DFT results

compound & space group & method & result & measured \\
\hline
TiCoB3 & Cmcm & r2SCAN & net spin moment 0.00 Bohr magnetons per atom & - \\
Cs₂NaIrF₆ & Fm3̄m & DD-r2SCANH with spin-orbit coupling & offset of the lowest direct gap above the band gap computed with DD-r²SCANH 0.00 eV & - \\
NpGeO₄ & I4₁/amd & PBE & maximum local magnetic moment 2.64 μ_B; saturation magnetic polarisation Js 0.42 T; FM stabilisation energy against the most favourable competing order 11 meV per magnetic atom & - \\
KSn₂Cl₅ & I4/mcm & HSE06+D3 & formation enthalpy -1.45 eV/atom & - \\
AuSbTe & C2/c & r2SCAN+rVV10 & average volume per atom 27.2 Å³ per atom & - \\
Fe₃NiP₄ & Pm & r2SCAN & net spin moment 0.20 Bohr magnetons per atom & - \\
HgCr2O4 & Fd-3m & r2SCAN+U & maximum local magnetic moment 2.50 μ_B; saturation magnetic polarisation Js 0.85 T; FM stabilisation energy against the most favourable competing order 4 meV per magnetic atom & ordered moment 1.74 μB (for Cr, assuming a single magnetic phase, at a low temperature, by neutron diffraction, on a polycrystal) \\
spinel MnFe2O4 & Fd-3m & HSE06 & average volume per atom 11.0 Å³ per atom & volume 10.96 Å³/atom (diffraction) \\
ordered PdSe₀.₅S₁.₅ & P1 & HSE06 & theoretical smallest direct band-gap energy Eg,dir 1.75 eV & - \\
Sr2CrS3 & P4/nmm & r2SCAN & maximum local magnetic moment 3.12 μ_B; saturation magnetic polarisation Js 0.00 T; FM stabilisation energy against the most favourable competing order -15 meV per magnetic atom & - \\
Zr2N & P42/mnm & r2SCAN+rVV10 & formation enthalpy -1.43 eV/atom & - \\
CdI2-type TiBr₂ & - & HSE06+D3 & theoretical smallest direct band-gap energy Eg,dir 2.62 eV; density 4.55 g/cm3 & density 4.66 g/cm³ (CdI2 type, X-ray diffraction) \\